DFT results

## germanium monoselenide (space group P63/mmc, hexagonal), under an applied pressure of 0.5 GPa
MS2 results
density of states within about 0.2 eV of the Fermi level: 0.141 states/eV per atom

## C4GeSi4Sn (space group Cm, monoclinic)
HSE results
calculated band gap: 0.00 eV

## Co3IrNa4Te8 (space group R-3m, rhombohedral)
GGA-PBEsol results
density of states within about 0.4 eV of the Fermi level: 0.423 states/eV per atom
elastic constant C11: 62.97 GPa
elastic constant C12: 31.40 GPa
elastic constant C13: 23.83 GPa
elastic constant C33: 81.40 GPa
elastic constant C44: -8.54 GPa

## CCl2La2 (space group P-3m1, trigonal)
r²SCAN+D3(BJ) results
bulk modulus: 35 GPa

## Au2PRbSe4 (space group I222, orthorhombic), +0.75% (001) biaxial strain
MVS results
calculated band gap: 1.64 eV

## C20H14S2 (space group P21/c), at 2 GPa
DD-RSH-CAM results
calculated smallest direct gap: 2.325 eV

## CuF2LiPb2S2 (space group P-4m2, tetragonal), -2.4% (001) biaxial strain
HSE results
strain normal to the (001) plane: 2.532 %

## Co4LaNaO8 (space group F-43m, cubic)
r²SCAN results
mean electron effective mass: 1.17 m_e

## Ba2RuPbS6 (space group P4/mmm), at 2 GPa
HSE results
density of states within about 0.2 eV of the Fermi level: 0.158 states/eV per atom
largest spin moment on one atom: 2.144 μB

## AsIn8N2P3Sb2 (space group C2, monoclinic)
r²SCAN results
density: 5.656 g/cm³
mean distance to the nearest neighbour: 2.374 Å
lattice constant a: 8.344 Å
lattice constant b: 11.45 Å
lattice constant c: 8.347 Å
β of the conventional cell: 90.00 °

## HfSe2Te2V (space group P3m1, trigonal), under an applied pressure of 1.5 GPa
PBEsol+DMFT results
calculated band gap: 0.00 eV

## HfO4Pb2 (space group I4/mmm, tetragonal), under an applied pressure of 12 GPa
MACE-MPA-0 (machine-learned potential) results
volume: 14.7 Å³/atom

## Co3MnNi3V (space group Amm2, orthorhombic)
PBEsol+DMFT results
largest lasting moment of a d shell in the paramagnet: 3.076 μB
largest instantaneous moment of a d shell: 3.354 μB

## CaGdIrPt (space group Amm2, orthorhombic)
r²SCAN results
largest spin moment on one atom: 6.818 μB

## Al2CoNb (space group I4/mmm, tetragonal), (110)-layered antiferromagnetic order
GGA-PBEsol results
density: 5.944 g/cm³
mean distance to the nearest neighbour: 2.693 Å

## MnNb2Pd9 (space group P4/mmm, tetragonal)
r²SCAN results
elastic constant C13: 148.8 GPa
elastic constant C33: 268.4 GPa
elastic constant C44: 105.7 GPa
largest spin moment on one atom: 4.427 μB
Poisson's ratio (Hill average): 0.304
longitudinal speed of sound in a polycrystal: 5.306 km/s

## AlNb4Mo5 (space group P4/mmm)
PET-OMat-S (machine-learned potential) results
shear modulus (Hill average): 53.11 GPa
Young's modulus (Hill average): 146.4 GPa
elastic constant C11: 293.2 GPa
elastic constant C12: 145.0 GPa
elastic constant C13: 151.6 GPa
elastic constant C33: 315.7 GPa

## Mo3Ni2W3 (space group P4mm, tetragonal)
LDA results
density of states within about 0.2 eV of the Fermi level: 0.780 states/eV per atom

## AgCr3S8 (space group C2/m, monoclinic)
GGA-PBEsol results
volume: 19.7 Å³/atom

## Na2O4ScTi (space group P2/m, monoclinic), +2.4% (001) biaxial strain, out-of-plane dimension fixed
PBEsol+DMFT results
calculated band gap: 0.69 eV

## tin carbide (space group R3m, rhombohedral)
r²SCAN results
volume: 16.1 Å³/atom

## In3NaSb2Te2 (space group P-4m2, tetragonal)
GGA-PBEsol results
density: 4.942 g/cm³
mean distance to the nearest neighbour: 2.845 Å
lattice constant a: 4.580 Å
lattice constant c: 13.87 Å
mean distance from the Na site to its 4 nearest neighbours: 3.056 Å

## Cs2NiO6Te (space group P-3m1, trigonal)
GGA-PBEsol results
lowest optical phonon at the zone centre (negative if imaginary): 43.78 cm⁻¹
mean electronic relative permittivity: 4.019
long-wavelength refractive index (mean over directions): 2.005

## GeSnTe2 (space group R-3m, rhombohedral)
HSE results
calculated smallest direct gap: 0.300 eV

## CaCo2Si2 (space group I4/mmm, tetragonal)
PET-OMat-S (machine-learned potential) results
bulk modulus: 110 GPa

## LaZn2 (space group Imma, orthorhombic), -0.75% (010) biaxial strain
PET-MAD-S 1.6 (machine-learned potential) results
volume: 21.8 Å³/atom
observed: unstrained LaZn2 (Imma): volume 23.00 Å³/atom (diffraction)

## In3Pd2Y (space group P6/mmm, hexagonal)
WC results
density of states within about 0.2 eV of the Fermi level: 0.426 states/eV per atom

## CH7Ga3O (space group P-1, triclinic), -3.6% (010) biaxial strain, out-of-plane dimension fixed
HSE06+D3(BJ) results
remark: doubtful
hole mass (harmonic mean over directions): 0.898 m_e

## samarium oxybromide (space group R-3m, rhombohedral)
GGA-PBEsol results
density of states within about 0.2 eV of the Fermi level: 2.438 states/eV per atom
spin polarisation near the Fermi level: 100 %
largest spin moment on one atom: 5.037 μB

## bismuth indate (space group P2/m, monoclinic)
DD-RSH-CAM results
calculated smallest direct gap: 3.608 eV

## Al2FeRh3 (space group P4/mmm, tetragonal), -1.6% (001) biaxial strain
PET-OMat-S (machine-learned potential) results
energy relative to the unstrained cell: 5.028 meV/atom
mean in-plane stress, positive in tension: -3.570 GPa

## Au2Sc3Si4 (space group C2/m, monoclinic)
SevenNet-l3i5 (machine-learned potential) results
shear modulus (Hill average): 23.77 GPa
Young's modulus (Hill average): 65.80 GPa
Poisson's ratio (Hill average): 0.384
longitudinal speed of sound in a polycrystal: 4.354 km/s
transverse speed of sound in a polycrystal: 1.888 km/s
elastic Debye temperature: 243.4 K